| Crystal | Symmetry | System | Theory | Remark | Result | expt. |
|---|---|---|---|---|---|---|
| FPdSe₂ | #20 | +2% uniaxial strain along [100] | PBEsol+DMFT | - | largest lasting moment of a d shell in the paramagnet 0.147 μB; largest instantaneous moment of a d shell 1.005 μB; mass enhancement of the quasiparticles 1.179 | - |
| Ba₂CuS₃ | #71 | - | MACE-MPA-0 (machine-learned potential) | - | lowest optical phonon at the zone centre (negative if imaginary) 44.65 cm⁻¹ | - |
| Al₃BaGaO₈Sr | #143 | - | HSE06 | doubtful: it includes the strain energy of another functional's geometry | energy of mixing from BaSrAl4O8 and BaSrGa4O8 in the P-31m structure 1.160 meV/atom | - |
| Cl₆CsFr₂I₃ | #12 | - | r²SCAN | - | mean electronic relative permittivity 3.234; long-wavelength refractive index (mean over directions) 1.798 | - |
| Al₃BN₂Sb₂ | #8 | - | optB88-vdW | - | density of states within about 0.2 eV of the Fermi level 0.233 states/eV per atom | - |
| CsK4H5 | C2/m | -1.5% biaxial strain in the (001) plane, other dimensions held | LDA | - | energy relative to the unstrained cell 1.250 meV/atom; mean in-plane stress, positive in tension -0.638 GPa | - |
| HNTi | #216 | +1.5% shear strain between [001] and [110] | PET-OMat-S (machine-learned potential) | without LO-TO splitting | highest zone-center phonon 1130 cm-1 | - |
| AgCuS₄SiZn | #82 | - | r²SCAN | - | formation energy -0.63 eV/atom | - |
| stannite Cu2MnSnSe4 | I-42m | -1% biaxial strain in the (001) plane | r²SCAN | - | density of states within about 0.2 eV of the Fermi level 0.045 states/eV per atom; spin polarisation near the Fermi level 59.20 %; largest spin moment on one atom 4.387 μB; energy relative to the unstrained cell 0.994 meV/atom; mean in-plane stress, positive in tension -0.676 GPa | - |
| AgInLaZn | #216 | - | vdW-DF3-opt2 | - | volume 22.4 Å³/atom | - |
| C₂Hf₃S₂Sc | #156 | - | SevenNet-0 (machine-learned potential) | - | elastic constant C44 81.63 GPa; Poisson's ratio (Hill average) 0.283; longitudinal speed of sound in a polycrystal 5.381 km/s; transverse speed of sound in a polycrystal 2.962 km/s; elastic Debye temperature 399.0 K | - |
| Al₅Cu | #12 | - | r²SCAN | - | mean distance from the Cu site to its 12 nearest neighbours 2.770 Å | - |
| MgPtCu2 | P4/mmm | - | PET-OMat-S (machine-learned potential) | - | highest zone-centre vibration of the computed cell 310.1 cm⁻¹ | - |
| Al₃CoNiRu | #99 | - | GGA-PBEsol | - | resistivity at 300 K 9.8 μΩ cm | - |
| TaMoN | P4/nmm | - | HSE06 | - | lowest optical phonon at the zone centre (negative if imaginary) 116.0 cm⁻¹ | - |
| As₃In₅Sb₂ | #119 | - | rMGGAC | - | calculated smallest direct gap 0.892 eV | InAs0.6Sb0.4 (random alloy without CuPt ordering, F-43m): band gap 0.12 eV (film, 13 K, photoluminescence) |